- rhombohedral LiYP₂Se₆ (R3, no. 146): r2SCAN+D4 cell volume per atom 25.4 Å^3/atom
- tetragonal ZrNbN (P4/nmm, no. 129): r2SCAN cell volume per atom 14.5 Å^3/atom
- tetragonal ordered GeSe₀.₅S₁.₅ (I4̄2d, no. 122): HSEsol cell volume per atom 47.8 Å^3/atom
- hexagonal Re₂CoN (P6̄m2, no. 187): r2SCAN cell volume per atom 11.4 Å^3/atom
- hexagonal Ti₂SF (P6₃/mmc, no. 194): PBE cell volume per atom 13.8 Å^3/atom
- cubic Sm₄MgCu (F4̄3m, no. 216): r2SCAN cell volume per atom 28.6 Å^3/atom
- monoclinic Pb₂WO₅ (Cc, no. 9): r2SCAN cell volume per atom 15.2 Å^3/atom
- NaCl-type terbium monoarsenide: PBE cell volume per atom 25.0 Å^3/atom [lab value: volume 24.69 Å³/atom (diffraction)]
- tetragonal TlAuF₄ (I4/mcm, no. 140): r2SCAN cell volume per atom 18.4 Å^3/atom
- LaRh3Ga2 (P6/mmm): r2SCAN cell volume per atom 17.5 Å^3/atom
- hexagonal CuTaS₂ (P6₃/mmc, no. 194): r2SCAN cell volume per atom 15.3 Å^3/atom
- orthorhombic Th₂RuSi₃ (C222₁, no. 20): r2SCAN cell volume per atom 20.6 Å^3/atom
- monoclinic NeV₂S₄ (C2/m, no. 12): r2SCAN cell volume per atom 23.3 Å^3/atom
- triclinic ferrous titanate (FeTiO₃) (P1̄, no. 2): r2SCAN+U cell volume per atom 10.6 Å^3/atom [lab value: FeTiO3 (R-3): volume 10.53 Å³/atom (diffraction)]
- tetragonal Pb₂HgF₆ (I4/mmm, no. 139): r2SCAN+rVV10 cell volume per atom 14.9 Å^3/atom
- tetragonal YPd₂Pt (P4/mmm, no. 123): r2SCAN cell volume per atom 17.2 Å^3/atom